DFT results

Q: What does GGA-PBEsol give for Pt2Ni2GeSi3 (Pm)?
A: The a-axis length is 5.383 Å, the b-axis length is 3.475 Å and the c is 5.847 Å.

Q: What does GGA-PBE give for the (11-20) In3PAs2 surface (P3m1) (8.5 Å film)?
A: The computed minimum direct band gap is 1.043 eV.
Experiment gives bulk In3PAs2 (alloy, F-43m) a band gap of 0.7 eV (0 K, transmission edge and photoluminescence).

Task: estimate the PET-OMAD-S (machine-learned potential) result for Sn3Ge3SeS2Te3 (Cm).
Answer: E_f -0.26 eV atom⁻¹

Task: estimate the r2SCAN+rVV10 result for MgSn3O4 (Pmm2).
Answer: average electron effective mass 0.40 m0

Task: estimate the MACE-MPA-0 (machine-learned potential) result for Fe2VN3 (P3m1) (remark: without LO-TO splitting).
Answer: highest phonon wavenumber at q = 0 (without LO–TO splitting) 443 cm-1

Task: estimate the GGA-PBE result for a (010) film of CoMnP2 (about 10 Å thick (on the ordered crystal's own axes), with Sb for the outermost P).
Answer: work function Φ 4.42 eV

Task: estimate the optB88-vdW result for Au2CuSn3 (P-3m1).
Answer: density of states N(E) averaged over approximately EF ± 0.4 eV 0.367 states/eV per atom

Q: What does SevenNet-0 (machine-learned potential) give for the (10-10) ZrTaC2 surface (R-3m) (4.6 Å film)?
A: The E_surf is 3.50 J/m^2.